Computed values

formula & space group & case & method & remark & E_f [eV/atom] & experiment \\
\hline
orthorhombic PtAgCuIn & Pmmm, #47 & - & PBE & - & -0.15 & - \\
trigonal HgMg2Se3 & P-3m1, #164 & - & PBE & - & -0.79 & - \\
Ta2ZrN3 & P-6m2 & - & PET-OMat-S (machine-learned potential) & - & -1.07 & - \\
Cr3NiAl2C & Fd-3m & - & PBE & - & -0.21 & - \\
monoclinic MnZnS2 & Cm, #8 & - & PBE & - & -0.72 & - \\
orthorhombic ordered Sn0.5Ge0.5S1.5Se0.5 & Ima2, #46 & - & PBEsol & - & -0.32 & - \\
monoclinic Hf3Nb3C2N4 & C2/m, #12 & C2/m order with 33% unlike pairs & revTPSS & doubtful: it includes the strain energy of another functional's geometry & -1.33 & - \\
rhombohedral BaCdOS & R3m, #160 & - & SevenNet-l3i5+D3(BJ) (machine-learned potential) & - & -1.57 & - \\
cubic chromium disilicide & Fm-3m, #225 & - & MACE-MPA-0 (machine-learned potential) & - & 0.15 & CrSi2 (P6222): formation enthalpy -23 kcal/mol (298 K) \\
B2 YZn & Pm-3m, #221 & - & r²SCAN & - & -0.41 & formation enthalpy -89.79 kJ/mol (powder, 298 K, zinc vapour pressure by dew point) \\
orthorhombic Co3Cu & Cmmm, #65 & - & WC & doubtful: it includes the strain energy of another functional's geometry & 0.13 & - \\
tetragonal ordered Ga0.25Sc0.5In0.25N & P4/mmm, #123 & - & PBEsol & - & -0.95 & - \\
monoclinic CoPd2NiGe4 & Pm, #6 & - & AM05 & doubtful: it includes the strain energy of another functional's geometry & -0.38 & - \\
trigonal Ag2CuIn & P3m1, #156 & - & PBE & - & 0.10 & - \\
tetragonal Fe6PtPd & P4/mmm, #123 & - & vdW-DF-cx & doubtful: it includes the strain energy of another functional's geometry & 0.04 & - \\
tetragonal PbSi4 & I-4m2, #119 & - & PBEsol & - & 0.25 & - \\
NaCdAsO4 & Pnma & - & LDA & doubtful: it includes the strain energy of another functional's geometry & -1.71 & - \\
orthorhombic Sr2ZrGeO6 & Pmm2, #25 & - & MACE-MPA-0+D3(BJ) (machine-learned potential) & - & -2.96 & - \\
orthorhombic ordered Al0.5In0.5Sb & Ima2, #46 & - & SevenNet-0 (machine-learned potential) & - & -0.14 & - \\
rhombohedral ordered Mg0.5Hg0.5S & R3m, #160 & - & PET-MAD-S 1.6 (machine-learned potential) & - & -0.94 & - \\
InAu3Se2 & Pmmm & - & LDA & - & 0.35 & - \\
monoclinic Ti2CN & Cm, #8 & - & PBE & doubtful: it includes the strain energy of another functional's geometry & -1.35 & - \\
orthorhombic HfNbTi2Si4 & Pmmm, #47 & - & PBE & doubtful: it includes the strain energy of another functional's geometry & -0.45 & - \\
monoclinic Li2CS3 & C2/m, #12 & - & PBE & - & -0.41 & - \\